Calculated properties

Within PBEsol+D4, MgZnO$_{2}$ (No. 156) (under 15 GPa) is found to have a calculated lowest direct bandgap of 1.882 eV. In experiments on MgZnO2 (alloy, P63mc), the band gap is 4.5 eV (film).
Within PBEsol+D3, BCT-zinc oxide is found to have a V/N of 12.1 Å³ per atom. In experiments on ZnO (P63mc), the volume is 11.90 Å³/atom (293 K, diffraction).
LiAsF6 (R-3) was studied in GGA-PBEsol, where its static ε$_{r}$ equals 5.4.
Within GGA-PBE, Co3Ni4Ag (P2/m) is found to have a density of states within about 0.2 eV of the Fermi energy of 1.300 states/eV per atom, a spin polarization P close to the Fermi level of -76.33 % and a largest local spin magnetic moment μ$_{spin}$ of 1.855 μ_B.